First-principles data

| formula | symmetry | case | functional | result | experiment |
|---|---|---|---|---|---|
| Mg$_{3}$Zn$_{5}$S$_{7}$Se | P3m1 | - | HSE06@PBE | calculated lowest direct bandgap 2.840 eV | - |
| MoGeSi | Cmcm | -1% biaxial strain in the (010) plane | DFT-PBE | distance from Mo to its farthest first-shell neighbor 2.766 Å; relative change in the (010) interplanar spacing 0.451 % | - |
| MgCdZn2Te4 | Cm | +2.25% biaxial strain in the (001) plane | PBE0@PBE | calculated bandgap 2.40 eV | - |
| TaC | F-43m | +6.75% shear strain between [001] and [110] | DFT-PBEsol | calculated bandgap 0.00 eV | - |
| vacancy-ordered double perovskite Cs$_{2}$ZrI$_{6}$ | - | biaxial ε$_{∥}$ = -1.6%, (001) plane | DFT-PBEsol | volume 41.8 Å^3/atom | - |
| GeF$_{2}$ | P2$_{1}$2$_{1}$2$_{1}$ | - | rev-vdW-DF2 | crystal density 3.888 g cm⁻³; mean NN distance 1.908 Å; lattice constant a 4.582 Å; unit-cell parameter b 5.185 Å; unit cell dimension c 7.954 Å; minimum nearest-neighbour distance for Ge 1.902 Å | density = 3.64 g/cm³ (orthorhombic, 298 K), a = 4.682, b = 5.158, c = 8.312 Å (diffraction, on the paper's own axes) |
| ZrSi3O8 | Cmmm | - | DFT (r2SCAN) | volume 9.0 Å^3/atom | - |
| HgBa$_{2}$MnO$_{4}$ | P4/mmm | - | SevenNet-l3i5 (machine-learned potential) | bulk modulus 31 GPa | - |
| Ca$_{2}$BiTaO$_{6}$ | I4/m | - | DFT-PBEsol | electron band mass 0.65 m₀ | - |
| Ge$_{2}$SSe | - | two-dimensional crystal | DFT-PBE | lowest optical-branch frequency at the BZ center (negative for an imaginary mode) 72.11 cm^-1 | - |
| hcp Cu | P6$_{3}$/mmc | biaxial ε$_{∥}$ = -2%, (0001) plane | DFT-PBE | density of states within about 0.2 eV of the Fermi energy 0.321 states/eV per atom; average Fermi velocity 10.15 10⁵ m/s; energy difference ΔE with respect to the unstrained lattice 10.46 meV atom⁻¹; ⟨σ$_{∥}$⟩ (tension positive) -7.247 GPa | - |
| CoPtSi$_{4}$ | P4/mmm | - | MACE-MPA-0 (machine-learned potential) | elastic tensor component C$_{44}$ 43.31 GPa | - |